Simulation summary

| compound | symmetry | case | method | remark | bulk elastic modulus [GPa] | measured |
|---|---|---|---|---|---|---|
| Mg6ZnS7 | R-3m | - | SevenNet-0 (machine-learned potential) | - | 73 | - |
| zinc-blende AlP | F-43m | - | GFN1-xTB (tight binding) | - | 69 | bulk modulus = 95 GPa |
| Li2TiF6 | P42/mnm | - | r2SCAN | - | 57 | - |
| ordered Hf0.5Ti0.5C | P4/mmm | - | PET-OMat-S (machine-learned potential) | - | 233 | - |
| κ-AlCo3C | - | on the lattice of MgCo3C | PBEsol | - | 215 | - |
| Cs2AgYI6 | Fm-3m | - | AM05 | - | 18 | - |
| In2PAs | Pm | - | PBEsol | - | 60 | - |
| α-SnO | P4/nmm | started as Cmce | PBE+D3(BJ) | - | 41 | bulk modulus = 35 GPa |
| KYS2 | R-3m | - | PET-MAD-S 1.6+D3(BJ) (machine-learned potential) | - | 48 | - |
| Ni2Cu3Al3 | P-6m2 | - | EAM (force field) | - | 104 | - |
| YGa2AlN4 | Pm | - | PET-MAD-S 1.6 (machine-learned potential) | - | 166 | - |
| Hg5Zn3S4Se4 | Cm | - | PET-MAD-S 1.6 (machine-learned potential) | - | 55 | - |
| TaVN2 | Imm2 | - | MACE-MPA-0 (machine-learned potential) | - | 320 | - |
| ordered CdSe0.5Te0.5 | P-4m2 | - | SevenNet-0 (machine-learned potential) | - | 36 | - |
| rock-salt SnSe | - | - | r2SCAN+SOC | - | 53 | SnSe (alpha-SnSe, GeS type, orthorhombic Pnma): bulk modulus = 31.1 GPa (synchrotron powder XRD in DAC) |
| ordered Sn0.625Ge0.375 | P-43m | - | LDA | - | 52 | - |
| Ta3WO8 | P2/m | - | SevenNet-l3i5 (machine-learned potential) | doubtful: it relaxed to a cell whose proportions differ from the given one's by over 8% | 231 | - |
| NbMo | Cmmm | - | PBEsol | - | 235 | - |
| YAlO3 | R32 | - | SCAN | - | 190 | YAlO3 (Pnma): bulk modulus = 192 GPa (isothermal equation of state from diffraction to 8.8 GPa) |
| IrO2 | Pa-3 | - | r2SCAN | - | 327 | - |
| fcc Au | - | - | PBEsol | doubtful | 176 | bulk modulus = 173.2 GPa (300 K) |
| WTe2 | Pa-3 | - | rVV10 | - | 95 | - |
| AgTlTe | Pnma | - | PBEsol | - | 46 | - |
| orthorhombic FeTe2 | - | - | r2SCAN | - | 98 | - |
| Li2AgIn | F-43m | - | PBEsol | - | 51 | - |
| RbBH8O7 | P-1 | - | MACE-MPA-0+D3(BJ) (machine-learned potential) | - | 21 | - |
| GeO2 | P41212 | - | PET-MAD-S 1.6 (machine-learned potential) | - | 19 | GeO2 (tetragonal, P42/mnm): bulk modulus = 259 GPa |
| SnTiSi2O8 | Cmmm | - | r2SCAN | - | 264 | - |
| RuRhNiAl | F-43m | - | PBEsol | - | 224 | - |
| ordered AlSe0.75S0.25 | Cm | - | PET-OMat-S+D3(BJ) (machine-learned potential) | - | 29 | - |
| PtSi | P63/mmc | - | PET-OMAD-S (machine-learned potential) | - | 184 | - |
| InGaNAs | I2_12_12_1 | - | r2SCAN | - | 96 | - |